Compound, Symmetry, Case, Method, Remark, Result, experimental value
hexagonal titanium diboride, -, external pressure of 8 GPa, PBEsol, -, lowest Γ-point phonon frequency excluding acoustic modes (imaginary reported as negative) 547.2 cm-1, -
SbBN2, Amm2, fixed AlBN2 cell, rVV10, -, density of electronic states g(E) within roughly 0.4 eV on either side of the Fermi level 0.307 states/eV per atom, -
Rb4NiAu6Si2, R-3m, -, PBE, -, "computed band gap on the k-point mesh, which may exceed the true gap (0 if below 0.1 eV) 0.00 eV", -
AuIn, P4/mmm, uniaxial strain ε = +2% along [001], MACE-MPA-0 (machine-learned potential), without LO-TO splitting, highest optical phonon frequency at Γ 82 cm-1, -
Mg2AsCl, R3m, +2.25% uniaxial strain along [0001], HSEsol, -, computed band gap 0.5 eV, -
PdHg2Zn, Pmm2, ε_biax = -3% in the (001) plane, PBEsol, doubtful, strain energy per atom 13.42 meV atom⁻¹, -
GaAlB2N4, Cm, -, PBEsol, -, hole effective mass (harmonic mean over directions) 0.690 m0, -
gamma-gallium selenide, R3m, ε_biax = -1% in the (0001) plane, r²SCAN, -, computed band gap 1.6 eV, unstrained GaSe (R3m): band gap = 2.0 eV